Computed values

According to BLYP, rhombohedral potassium tantalate (No. 148) has an enthalpy of formation of -2.87 eV per atom. In the lab, KTaO3 (perovskite, Pm-3m) shows a formation enthalpy of -1408 kJ/mol (powder, calorimetry).
According to r²SCAN, monoclinic AlBN2 (No. 8) has a lattice parameter a of 11.30 angstrom, a b lattice parameter of 2.662 angstrom, a lattice parameter c of 4.872 angstrom, a theoretical density of 3.156 g/cm³, an average nearest-neighbor distance of 1.584 angstrom and a conventional unit cell angle β of 109.0 deg.
According to LDA, neutral V_Hf (site 2 of 2) in tetragonal ordered Hf0.75Zr0.25O2 (No. 115) (48-atom simulation cell) has a net μ_spin per cell of 4.001 μB and a highest spin moment of any atom of 0.496 μB.
At the GGA-PBEsol level, tetragonal Zr2CN (No. 123) shows a near-Fermi-level density of states (DOS, window half-width ≈ 0.2 eV) of 0.255 states/eV per atom and an avg. Fermi velocity vF of 7.891 10⁵ m/s.